First-principles data

compound  symmetry  case  method  remark  magnetic moment [μB per atom]  lab value
cubic monostrontium ruthenate  -  -  MS2  doubtful  0.4  SrRuO3 (orthorhombic): saturation moment per atom = 0.28 μB (low temperature)
tetragonal MnSc2S4Cl2  I4/mmm, #139  -  LAK  -  0.3  -
KGdC2O6  C2/c  -  PBE+U  -  0.7  -
tetragonal Ru2LaKO6  P4/mmm, #123  -  r2SCAN meta-GGA  doubtful  0.0  -
NaMnBi  P4/nmm  +1.5% biaxial strain in the (110) plane  vdW-DF-cx  -  0.0  -
monoclinic GaEuO3  C2/m, #12  uniaxial [100] strain of -1.6%  HSE06 hybrid DFT  -  1.2  -
Sr2RuNbO6  P4/mmm  -  SCAN  -  0.0  -
thortveitite-type dimanganese diphosphate  -  ε_biax = +0.5% in the (100) plane  HSE06 hybrid DFT  -  0.9  -
rhombohedral FeMgO2  R-3m, #166  uniaxial [1-100] strain of +3%  DFT-LDA  -  1.0  -
α-manganous sulfide  -  -  HSE06 hybrid DFT  not the ground state  2.5  -
Re3Mn3In2C2  P-4m2  -1.5% biaxial strain in the (001) plane  DFT (PBE)  not the ground state  0.6  -
monoclinic Ni4SbB3O10  Cm, #8  -  r2SCAN meta-GGA  -  0.0  -
orthorhombic Mn2NaKF7  Imma, #74  -  r2SCAN meta-GGA  -  0.8  -
rutile VO2  P42/mnm  +2.4% biaxial strain in the (110) plane  SCAN  -  0.3  -
Co3P2O9  I4cm  -  r2SCAN meta-GGA  -  0.2  -
FeNiB  Cm  -  DFT (PBEsol)  -  0.7  -
NaCeO2  I41/amd  -  WC  -  0.2  -
tetragonal CaRuO3 (calcium ruthenium trioxide)  I4/mcm, #140  -  DFT-LDA  -  0.3  -
orthorhombic VTiO4  Cmmm, #65  in the TiNbO4 lattice  DFT (PBE)  -  0.2  -
orthorhombic NiCo2FeB2  Fmm2, #42  ε_biax = -3% in the (100) plane, all other strains zero  DFT (PBEsol)  -  0.6  -
trigonal PdNi3  P-3m1, #164  -  DFT (PBEsol)  -  0.6  Ni0.75Pd0.25 (alloy, Fm-3m): saturation moment per atom = 0.59 μB
orthorhombic Ni2Pd  Immm, #71  ε_biax = +1% in the (010) plane  DFT (PBEsol)  -  0.5  -
orthorhombic Cu2FeSnS4 (copper iron tin sulphide)  Fmm2, #42  uniaxial [100] strain of +1%  DFT (PBEsol)  -  0.0  -
WVSe4  -  2D form, in the MoWSe4 lattice  DFT-LDA  -  0.0  -
monoclinic Ni2Co4Ru  Cm, #8  ε_biax = +0.8% in the (010) plane  DFT-LDA  -  0.9  -
NaMnHg2F7  Imma  -  PBE+U  -  0.0  -
orthorhombic NiFeB2  Amm2, #38  ε_biax = +1% in the (001) plane, all other strains zero  DFT (PBEsol)  -  0.2  -
Cs3MnO3  P21/c  -  PBE+U  -  0.0  -
orthorhombic Ni2CoFe  Pmma, #51  ε_biax = +0.8% in the (001) plane  DFT (PBE)  -  1.4  -
cubic MnTiLa2S6  Fm-3m, #225  -  DFT-LDA  -  0.2  -
alpha-manganese monotelluride  P63/mmc, #194  ε_biax = +1.6% in the (0001) plane  DFT-LDA  -  0.0  -
orthorhombic Co3Pd  Cmmm, #65  -  TPSS  -  1.4  -